DFT results

compound & space group & case & experiment & theory & remark & result \\
\hline
TiMo4 & R-3m & (0001) surface, 9.1 Å film & - & r²SCAN & - & calculated band gap 0.00 eV \\
CdZn$_7$S$_6$Te$_2$ & Cm, no. 8 & - & - & HSE06 & - & calculated widest gap near the Fermi level 1.732 eV; calculated gap between filled and empty levels 1.732 eV \\
tetragonal LaNbO$_4$ & - & - & LaNbO4 (monoclinic fergusonite, C2/c): band gap 4.35 eV (powder, UV-vis diffuse reflectance) & M06-SX & - & calculated widest gap near the Fermi level 6.480 eV; calculated gap between filled and empty levels 6.480 eV \\
HfWN & P3m1 & (11-20) surface, 6.2 Å film & - & r²SCAN & - & work function 3.29 eV \\
NiSbO2 & C2221 & neutral Ni-on-Sb antisite, 32-atom cell, from the pure elements & - & PBEsol & - & defect formation energy 1.66 eV \\
YLuS$_2$Te & C2, no. 5 & - & - & B3LYP & doubtful: it includes the strain energy of another functional's geometry & energy of mixing from Lu2S2Te and Y2S2Te in the Immm structure 0.887 meV/atom \\
antifluorite Mg2Ge & Fm-3m & V substituting for Mg, 1 in 32 & - & PBEsol+DMFT & - & largest lasting moment of a d shell in the paramagnet 3.873 μB; largest instantaneous moment of a d shell 4.038 μB \\
L21 GdAu$_2$In & - & - & volume 20.89 Å³/atom (diffraction) & SevenNet-l3i5 (machine-learned potential) & - & volume 22.0 Å³ per atom \\
Pb7S2Se2Te3 & P-1 & Al substituting for Pb (next to 2 S and 4 Se), 1 in 14 & - & HSE06 & - & calculated widest gap near the Fermi level 0.990 eV; calculated gap between filled and empty levels 0.000 eV \\
Ti$_2$Sn$_2$S$_5$Se$_3$ & Cm, no. 8 & neutral antisite tin on the selenium sublattice ($\mathrm{Sn_{Se}}$) (next to 2 Sn and 1 Ti), 24-atom supercell, elemental reference states & - & PBEsol & - & defect formation energy -0.41 eV \\
Mg$_2$CuNiGe$_2$ & Ibam, no. 72 & (010)-oriented surface, film thickness 6.2 Å & - & r2SCAN+rVV10 & - & surface energy 1.03 J/m² \\
HfZr$_2$N & Immm, no. 71 & (010)-oriented surface, film thickness 8.8 Å & - & PBEsol & - & calculated band gap 0.00 eV \\
MgPdCuO$_4$ & Imma, no. 74 & neutral copper vacancy ($\mathrm{V_{Cu}}$), 28-site supercell & - & HSE06 & - & calculated widest gap near the Fermi level 0.936 eV; calculated gap between filled and empty levels 0.936 eV; net spin moment of the cell 1.001 μB; largest spin moment on one atom 0.754 μB \\
Ni$_2$AuIn$_2$ & P4/mbm, no. 127 & (101)-oriented surface, film thickness 12.0 Å & - & r²SCAN & - & density of states within about 0.2 eV of the Fermi level 0.566 states/eV per atom \\
BaSrNi$_2$Pb$_6$ & Amm2, no. 38 & - & - & r²SCAN & - & density 9.495 g/cm³; mean distance to the nearest neighbour 2.804 Å; lattice constant a 7.038 Å; lattice constant b 7.064 Å; lattice constant c 11.15 Å; mean distance from Ni to its 5 nearest neighbours 2.640 Å \\
AcScTeO$_6$ & P312, no. 149 & (11-20)-oriented surface, film thickness 10.7 Å & - & r2SCAN+rVV10 & - & electron affinity 3.93 eV \\
MgSn$_3$O$_4$ & - & neutral magnesium vacancy ($\mathrm{V_{Mg}}$) in a sheet, 32-site supercell & - & HSE06 & doubtful & electron affinity 4.32 eV \\
Sc$_4$O & Cmce, no. 64 & - & - & HSE06 & doubtful: it includes the strain energy of another functional's geometry & energy of formation -1.18 eV per atom \\
Mg$_2$Sn$_3$ZnO$_6$ & Pm, no. 6 & neutral magnesium vacancy ($\mathrm{V_{Mg}}$) (site 2 of 2), 24-atom supercell, elemental reference states & - & r2SCAN+D3(BJ) & - & defect formation energy 5.86 eV \\
MnFe$_2$Co$_8$Ni & Cmm2, no. 35 & (010)-oriented surface, film thickness 5.2 Å & - & HSE12 & - & density of states within about 0.2 eV of the Fermi level 0.200 states/eV per atom; spin polarisation near the Fermi level 20.06 %; largest spin moment on one atom 3.829 μB \\
Sr2Pd4Ge3Si & P-4m2 & - & - & HSEsol & - & density of states within about 0.4 eV of the Fermi level 0.414 states/eV per atom \\
TaNb$_2$Si$_2$ & P4/mbm, no. 127 & neutral silicon vacancy ($\mathrm{V_{Si}}$), 30-site supercell & - & HSE06 & - & density of states within about 0.4 eV of the Fermi level 0.360 states/eV per atom \\
In$_2$S & P2$_1$/m, no. 11 & - & In2S (phase not stated): density 5.87 g/cm³ & PBEsol & - & lattice constant a 3.898 Å; lattice constant b 5.861 Å; lattice constant c 6.568 Å; density 6.066 g/cm³; mean distance to the nearest neighbour 2.743 Å; mean distance from S to its 6 nearest neighbours 2.812 Å \\
CdZn4Se4Te & I-4m2 & - & - & r²SCAN & - & calculated smallest direct gap 1.376 eV \\